Cd2Ta2O7 (Fd-3m): theory against experiment

Band gap. Calculations give 3.64 eV with HSE06 hybrid DFT, 2.01 eV with WC, 4.28 eV with PBE0@PBE, 2.65 eV with r2SCAN meta-GGA, 4.15 eV with GLLB-SC, 2.03 eV with optPBE-vdW, 1.99 eV with rVV10, 3.64 eV with TASK, 2.12 eV with DFT (PBE), 1.89 eV with DFT-LDA, 2.62 eV with r2SCAN+rVV10, 1.95 eV with LDA (VWN), 3.84 eV with G0W0 from r2SCAN and 4.36 eV with PBE0. Measurements give 3.35 eV.

Lattice constant a. Calculations give 10.39 Å with r2SCAN meta-GGA, 10.41 Å with HSE06 hybrid DFT, 10.52 Å with DFT (PBE) and 10.39 Å with DFT (PBEsol). Experiment gives 10.376 Å (cubic, romeite type) and 10.38 Å (diffraction).

Volume. Calculations give 12.71 Å³/atom with WC, 12.64 Å³/atom with r2SCAN+rVV10, 12.76 Å³/atom with HSE06 hybrid DFT, 12.5 Å³/atom with PET-OMAD-S+D3(BJ) (machine-learned potential), 13.2 Å³/atom with PW91+U, 13.24 Å³/atom with CHGNet 0.3.0 (machine-learned potential), 12.76 Å³/atom with DFT (PBEsol), 13.16 Å³/atom with DFT (PBE), 12.98 Å³/atom with PET-OMat-S+D3(BJ) (machine-learned potential), 12.75 Å³/atom with r2SCAN+U, 12.69 Å³/atom with PET-MAD-S 1.6 (machine-learned potential), 13.05 Å³/atom with MACE-MPA-0+D3(BJ) (machine-learned potential), 12.75 Å³/atom with r2SCAN meta-GGA and 12.68 Å³/atom with r2SCAN+D3(BJ)-ATM. Experiment gives 12.71 Å³/atom (diffraction).